[HSE] scheelite LuPO₄(001) surface, 8.2 Å slab: electron affinity (EA) = 1.82 eV
[LDA] β-B₃Si, bromine on the boron site (site 4 of 4), 1 out of 48: calculated width of the largest electronic gap close to EF = 0.581 eV, calculated HOMO-LUMO gap = 0.581 eV [measured: undoped B3Si (Imma): band gap 2.0 eV (diffuse reflectance)]
[r²SCAN] Ba₂InSbSe₅ [P2₁, no. 4], sulfur on the selenium site (next to 1 In and 2 Sb), 1 out of 20 (remark: doubtful: the cells may differ in a second way, such as a distortion that only some of them made, so their differences needn't come from the stated change): calculated width of the largest electronic gap close to EF = 1.078 eV, calculated HOMO-LUMO gap = 1.078 eV [measured: undoped Ba2InSbSe5 (orthorhombic): band gap 1.92 eV]
[HSE] Cd₅Zn₃S₇Se [P3m1, no. 156], chlorine on the sulfur site (site 5 of 7), 1 out of 21 (remark: doubtful): calculated width of the largest electronic gap close to EF = 1.519 eV
[r2SCAN+D3(BJ)-ATM] Ba3RuCu2O9 [P-3m1], neutral O vacancy (next to 2 Cu), 30-atom cell, from the pure elements (remark: doubtful: it includes the strain energy of another functional's geometry): E_form = 0.51 eV
[PET-OMat-S (machine-learned potential)] Mg₂ZnHg₇S₆Se₄ [C2, no. 5]: bulk modulus B = 48 GPa
[r2SCAN+SOC] Sc₂Ge₂Se₅ [Cm, no. 8] (remark: doubtful: it includes the strain energy of another functional's geometry): ΔHf = -1.12 eV/atom
[r2SCAN+SOC] Pd₅CuGa₆ [C2/m, no. 12], neutral palladium vacancy defect (site 2 of 3), periodic cell with 36 atoms: density of electronic states g(E) within roughly 0.4 eV on either side of the Fermi level = 0.285 states/eV per atom
[r2SCAN+D3(BJ)] Pd2AgSn4 [R-3m], (10-11) surface, 7.5 Å film: surface energy = 0.90 J m⁻²
[HSE] Y₃Au₂Ga [P4/mmm, no. 123], neutral antisite gallium on the gold sublattice, periodic cell with 24 atoms: density of electronic states g(E) within roughly 0.4 eV on either side of the Fermi level = 0.456 states/eV per atom
[HSE12s] MnPdP [P4/nmm], (100) surface, 9.1 Å film: magnetic moment per atom = 1.25 μ_B/atom
[LDA] PbSnS₂ [P2₁/c, no. 14], two-dimensional structure, 1L: calculated lowest direct bandgap = 1.566 eV
[r²SCAN] PdAgO₂ [C2/m, no. 12], neutral oxygen vacancy defect (3-fold site), periodic cell with 24 atoms: average outward displacement of the defect's nearest neighbors = -0.227 Å, maximum atomic displacement in the host lattice = 0.538 Å
[r²SCAN] Ti₂NbTa₂C₅ [R3̄m, no. 166], tungsten on the titanium site, 1 out of 8: substitution energy E_sub = 1.97 eV
[GGA-PBEsol] BeAg₂SnS₄(100) surface [I4̄2m, no. 121], 10.5 Å slab: calculated lowest direct bandgap = 0.960 eV
[r2SCAN+D3(BJ)] O1-NiO₂, magnesium on the nickel site, 1 out of 9: net spin magnetic moment per cell = 2 μB, max. atomic spin moment ms = 0.269 μB
[PET-OMat-S (machine-learned potential)] Na₂AcSbTe₄ [P2/m, no. 10], phosphorus on the tellurium site (next to 2 Ac, 3 Na and 1 Sb), 1 out of 16: substitution energy E_sub = 1.32 eV
[HSE] WTiSi₂C₄(112̄0) surface [P3m1, no. 156], 6.3 Å slab: E_vac − E_VBM = 4.51 eV
[GAM] VSn₂O₆ [C2/m, no. 12]: ΔHf = -1.56 eV/atom
[r²SCAN] akimotoite (MgSiO₃) [R3̄, no. 148], indium on the silicon site, 1 out of 8: substitution energy E_sub = 6.85 eV
[GGA-PBEsol] CeNiB4 [I4/mmm], neutral Ni-on-B antisite (3-fold site), 24-atom cell, from the pure elements: E_form = 1.69 eV
[HSE] Co₃Si [Cmcm, no. 63]: density of electronic states g(E) within roughly 0.2 eV on either side of the Fermi level = 0.382 states/eV per atom, DOS spin polarization near EF = -25.59 %, max. atomic spin moment ms = 2.080 μB
[r2SCAN+D3(BJ)] TiMo₃S₂Se₆ [Cm, no. 8]: density of electronic states g(E) within roughly 0.4 eV on either side of the Fermi level = 0.291 states/eV per atom
[r²SCAN] wolframite-type ScTaO4 [P2/c], V substituting for Sc, 1 in 4: substitution energy E_sub = 3.44 eV